Calculated properties

KNaSc2Te4 (space group R-3m); DD-r2SCANH with spin-orbit coupling; excess of the smallest direct bandgap over the fundamental bandgap at the DD-r2SCANH level 0.61 eV
Ba$_3$AgCoFeO$_8$ (space group P3m1); r2SCAN+U; formation energy -1.91 eV per atom
BaSrSi$_2$O$_6$ (space group C2/c); DFT (r2SCAN); magnetic moment 0.00 μ_B/atom
Mn$_9$O$_8$F$_2$ (space group P2); r2SCAN+U; maximum atomic magnetic moment μ$_{max}$ 4.00 μB; saturation magnetisation μ_0M_s 0.00 T; energetic preference for ferromagnetism over the lowest-lying alternative ordering -153 meV per magnetic atom
O (space group Cmcm), no spin; r2SCAN+D4; atomic volume 11.8 Å3/atom
ScHfCu (space group I4mm); DFT (PBE); atomic volume 19.2 Å3/atom
RbNiBi$_3$ (space group P6$_3$/mmc); r2SCAN+rVV10; formation energy -0.13 eV per atom
Hg$_2$O (space group P3$_1$21); r2SCAN+rVV10; bulk modulus B 44 GPa
Cs2InGaH4 (space group P21/m), gap: HSE06, wavelength: 589, thickness: 500; an independent-particle absorption spectrum (r2SCAN, shifted to HSE06's gap); calculated absorption onset relative to the band gap 0.05 eV; difference in optical absorption threshold between polarizations 2.28 eV; absorption coefficient at 589 nm 20.08 per μm; theoretical maximum solar cell efficiency for a film 500 nm thick 29.9 %; real part of the complex refractive index at 589 nm 2.21; birefringence Δn at 589 nm 0.778
Sr$_2$IrO$_4$ (space group I4/mmm); DFT (r2SCAN); maximum atomic magnetic moment μ$_{max}$ 0.42 μB; saturation magnetisation μ_0M_s 0.11 T; Fermi-level spin polarization magnitude 64 %; energetic preference for ferromagnetism over the lowest-lying alternative ordering 0.0 meV per magnetic atom; vs measured: Sr2IrO4 (I41/acd): saturation moment per atom = 0.02 μB (weak ferromagnetic moment from spin canting, approximate); Sr2IrO4 (tetragonal layered perovskite, I41/acd): ordered moment = 0.36 μB (single crystal, for Ir, single-crystal neutron scattering)
RbTlGeO$_4$ (space group I-4); hybrid DFT (HSE06); calculated smallest direct band-gap energy E$_g$,dir 3.34 eV; crystal density 5.32 g/cc
La$_3$NbSb$_5$ (space group P-62m), spin polarization neglected; r2SCAN+rVV10; formation energy -1.09 eV per atom
Ra$_4$BiAsO (space group P4/nmm); DFT (r2SCAN); crystal density 7.32 g/cc; energy relative to competing phases -3 meV per atom; atomisation energy per atom 3.54 eV per atom
GdMg$_3$ (space group Fm-3m); DFT (PBE); crystal density 3.84 g/cc; energy relative to competing phases -20 meV per atom; atomisation energy per atom 2.14 eV per atom; DOS(E$_F$) 0.59 per eV per atom
Ni$_3$AuSi$_6$ (space group R-3m); DFT (r2SCAN); formation energy -0.34 eV per atom
SrN$_2$ (space group I4/mmm); DFT (r2SCAN); magnetic moment 0.00 μ_B/atom